Simulation summary

Formula, Symmetry, Case, Method, Volume [Å³ per atom], observed
CuInGeS4, I-4, -, DFT-PBEsol, 21.7, -
tetragonal gold monochloride, I41/amd, -, DFT-PBEsol, 24.6, -
Y2S3, C2/c, -, vdW-DF3-opt1, 25.0, "Y2S3 (P21/m): volume 23.57 Å³/atom (293 K, diffraction)"
NaAuF6, R-3, -, BEEF-vdW, 14.5, -
monoclinic Cd2Pb2S3Te, Pm, [010] axis strained uniaxially by +4.5%, DFT-r2SCAN, 30.8, -
monoclinic Pt2Ru2TiHf3Sb4, C2, -, DFT-r2SCAN, 20.6, -
hexagonal LaMg3, P63/mmc, -, r2SCAN+SOC, 27.6, LaMg3 (Fm-3m): volume 26.16 Å³/atom (diffraction)
rhombohedral In2PSb, R3m, -, MS0, 30.2, -
rhombohedral Cs2I5Cl, R-3m, -, DFT-PBEsol, 43.4, -
cubic YLaMg4, F-43m, -, PET-OMAD-S (machine-learned potential), 26.3, -
tetragonal ZnAgCu2, P4mm, -, DFT-r2SCAN, 13.5, -
hexagonal germanium(II) oxide, P63mc, -, rev-vdW-DF2, 16.7, -
tetragonal CaSrS6, P-4, -, CAM-B3LYP, 22.3, -
CsRbCaClI3, Imm2, -, DFT-PBEsol, 43.3, -
rhombohedral CdMgO2, R3m, at 4 gigapascals, SOGGA, 13.4, -
hexagonal BeLiAs, P63/mmc, -, revTPSS, 13.0, BeLiAs (P4/nmm): volume 14.57 Å³/atom (diffraction)
Zr2SnS2Se4, P3m1, -, rVV10, 25.3, -
tetragonal Au8TiZr, P4/m, -, HISS+SOC, 17.2, -
rhombohedral Hg5Mg2Se2Te5, R3m, -, SevenNet-0 (machine-learned potential), 34.1, -
orthorhombic CoYC2, Amm2, -, OFR2, 11.8, -
rhombohedral GaInS2, R3m, -, PET-OMat-S+D3(BJ) (machine-learned potential), 23.7, -
tetragonal Nb2Zr2CN3, P4mm, -, DFT-r2SCAN, 11.6, -
Heusler HfNi2Al, Fm-3m, -, DFT-r2SCAN, 13.8, -
orthorhombic ZnAuSr, Imma, -, PET-OMat-S (machine-learned potential), 23.3, -